Calculated properties

compound  symmetry  system  theory  remark  result  measured
orthorhombic AlSi7C7N  Pmn21, #31  -  HSE06 hybrid DFT  -  calculated VBM–CBM gap 3.3 eV  -
MgW2N4  Pnnm  (501) surface  r2SCAN meta-GGA  -  surface energy 1.1 J/m²  -
Ba7Ca16HgBr48  P-31m  -  r2SCAN0  -  calculated VBM–CBM gap 4.3 eV  -
tetragonal cesium aluminum telluride CsAlTe2  I-42d, #122  -  r2SCAN+rVV10  -  enthalpy of formation -0.9 eV per atom  -
Tb2Tc3Ga  P63/mmc  (0001) surface  RPBE  -  RPBE ΔE_ads(*N) -1.05 eV; RPBE ΔE_ads(*O) -0.87 eV; RPBE adsorption energy difference E_ads(N) − E_ads(O) -0.19 eV  -
Gd3Cu5  Cmcm  -  r2SCAN meta-GGA  -  enthalpy of formation -0.2 eV per atom  -
monoclinic EuBi10HfGe12Te36  C2, #5  -  r2SCAN+rVV10  -  volume 34 Å³ per atom  -
Ca3Eu2C3P2  Pnma  (010) surface  r2SCAN meta-GGA  on (010), N next to Ca and Eu, H to Ca, Eu and P  NH3 dissociation barrier relative to the adsorbed molecule at the r2SCAN level 0.52 eV; ETS(NH3 dissociation, r²SCAN) -0.66 eV  -
tetragonal lithium beryllium vanadium oxide LiBeVO4  I-4, #82  (100) surface plane  r2SCAN meta-GGA  -  surface energy 0.8 J/m²  -
orthorhombic Y2Ru2Sn intermetallic  Immm, #71  (101) surface plane  r2SCAN meta-GGA  -  electron work function 3.5 eV  -
monoclinic Ba3Si2O7  C2/c, #15  -  r2SCAN meta-GGA  -  compression modulus 70 GPa  -
tetragonal Mg4TeSe3  P4/nmm, #129  -  r2SCAN+rVV10  -  net magnetization 0.0 μB/atom  -
orthorhombic ZrGeSi  Cmcm, #63  -  GGA-PBEsol  -  volume 17 Å³ per atom  -
rhombohedral Cu6Mg3As4S12  R3, #146  -  HSE06 hybrid DFT  -  calculated Eg^dir 2.00 eV; theoretical density 3.75 g/cm3; formation energy ΔEcp relative to the most competing phases 23 meV/atom  -
V3IrAl2  P6/mmm  (10-10) surface  GGA-PBEsol  -  electron work function 4.4 eV  -
tetragonal sodium iron sulfide NaFeS2  P-4m2, #115  -  HSE06 hybrid DFT  -  calculated Eg^dir 2.37 eV  -
tetragonal barium yttrium hydride Ba3Y2H12  P4/mbm, #127  -  HSE06 hybrid DFT  -  calculated Eg^dir 3.77 eV; calculated electronic band gap Eg with SOC included 3.21 eV  -
monoclinic scandium titanium oxide ScTi8O6  P2/c, #13  (32-1) surface plane  r2SCAN meta-GGA  -  surface energy 1.6 J/m²  -
tetragonal nickel aluminum silicide Ni2AlSi  P4/mmm, #123  -  r2SCAN meta-GGA  -  volume 11 Å³ per atom  -
CuCoO2 delafossite  -  (01-15) surface plane, NM calculation  r2SCAN+U  -  surface energy 1.8 J/m²  -
monoclinic TlY7Sc8O16(O2)8  Cm, #8  -  HSE06 hybrid DFT  -  calculated VBM–CBM gap 4.2 eV  -
Sc5Ta3N10  C2/m  -  r2SCAN meta-GGA  -  calculated VBM–CBM gap 0.5 eV  -
rhombohedral germanium selenide  -  -  GGA-PBEsol  -  volume 22 Å³ per atom  GeSe (Pnma): volume = 22.57 Å³/atom (diffraction)
monoclinic Sc2(NH2)F5  C2, #5  -  r2SCAN meta-GGA  -  net magnetization 0.0 μB/atom  -